DFT results

According to SevenNet-0+D3(BJ) (machine-learned potential), Sr2YO3F (space group P4/nmm) has a formation energy of -3.27 eV/atom.
At the optB88-vdW level, Ga3Al3Sb2PAs3 (space group Cm) (+3% uniaxial strain along [100], other dimensions held) shows a hole mass (harmonic mean over directions) of 0.145 m_e.
At the SevenNet-0 (machine-learned potential) level, CsH3Cu2S2O10 (space group #12) shows a bulk modulus of 20 GPa.
At the rVV10 level, C4H4I2ZnN2 (space group #74) shows a volume of 15.0 Å³/atom.
According to MACE-MPA-0 (machine-learned potential), Fe2Pd5 (space group #71) (remark: without LO-TO splitting) has a highest zone-center phonon of 196 cm-1.
According to DFT-r2SCAN, Rb2Cu2TiS4 (space group #132) (under biaxial strain of +1% in the (001) plane) has a computed band gap of 1.92 eV. In the lab, unstrained Rb2Cu2TiS4 (P42/mcm) shows a band gap of 2.19 eV (optical absorption).
At the DFT-r2SCAN level, Ba3Si4 (space group Immm) shows a formation energy of -0.49 eV/atom. Experiment gives Ba3Si4 (P42/mnm) a formation enthalpy of -0.5255 eV/atom (powder, Knudsen effusion vapour pressures).
At the HSE06+D3 level, C3H7PO2 (space group #2) (at 1 GPa) shows a longest distance from H to its first shell of neighbours of 1.409 Å and a change in volume of -9.542 %.
According to SCAN, B13P2 (space group #166) has a computed band gap of 0.00 eV.
According to DFT-r2SCAN, La4AlSiNO8 (space group P21/c) has an elastic Debye temperature of 428.1 K.
At the DFT-HSE06 level, WOCl2 (space group #12) (at 6 GPa) shows a computed band gap of 0.00 eV.
According to DFT-PBEsol, Ru3CoPt2Ni2 (space group #47) has a magnetic moment of 0.31 μB/atom.
At the CHGNet 0.3.0+D3(BJ) (machine-learned potential) level, C4H11NO2S (space group #31) (remark: doubtful: it relaxed to a cell whose proportions differ from the given one's by over 8%) shows a volume of 8.4 Å³/atom. As measured, C4H11NO2S (Pmn21) has a volume of 8.89 Å³/atom (100 K, diffraction).
According to DFT-HSE06, RbIrSbO6 (space group P312) has a magnetic moment of 0.33 μB/atom.
According to DFT (LDA), Zn3HgSSe3 (space group Pm) has a computed band gap of 0.27 eV.
At the DFT-r2SCAN level, BaGe4O9 (space group P321) (+1.6% biaxial strain in the (11-20) plane, other dimensions held) shows a lowest optical phonon at the zone centre (negative if imaginary) of 46.50 cm⁻¹, a mean electronic relative permittivity of 3.224 and a long-wavelength refractive index (mean over directions) of 1.796. Experiment gives unstrained BaGe4O9 (P321) a refractive index of 1.797 (at 589 nm, in the basal plane, polarizing microscope).
At the DFT-r2SCAN level, Na2CaSiSe4 (space group #121) shows a formation energy of -1.27 eV/atom.
According to DFT-r2SCAN, PdAu4 (space group #71) has a volume of 17.0 Å³/atom.
At the DFT-PBEsol level, Rb2AgBiF6 (space group #225) shows a median energy of the optical transitions of 7.902 eV.
At the PET-MAD-S 1.6 (machine-learned potential) level, La4CuAg2In (space group #166) shows a lowest optical phonon at the zone centre (negative if imaginary) of 45.26 cm⁻¹.
According to DFT-PBEsol, FeNi5 (space group #123) has a density of states within about 0.2 eV of the Fermi level of 1.271 states/eV per atom, a spin polarisation near the Fermi level of -70.73 % and a largest spin moment on one atom of 2.573 μB.
At the r2SCAN+D4 level, C14H10N2 (space group #14) (at 1 GPa) shows a volume of 8.5 Å³/atom. In experiments on C14H10N2 (P21/c) at ambient pressure, the volume is 9.51 Å³/atom (296 K, diffraction).
According to DFT-HSE06, CdHg2Zn2S5 (space group #160) (at 4 GPa) has a computed smallest direct gap of 1.347 eV and a hole mass (harmonic mean over directions) of 0.387 m_e.
According to DFT-HSE06, InGa3AsSb3 (space group #38) has a computed band gap of 0.53 eV.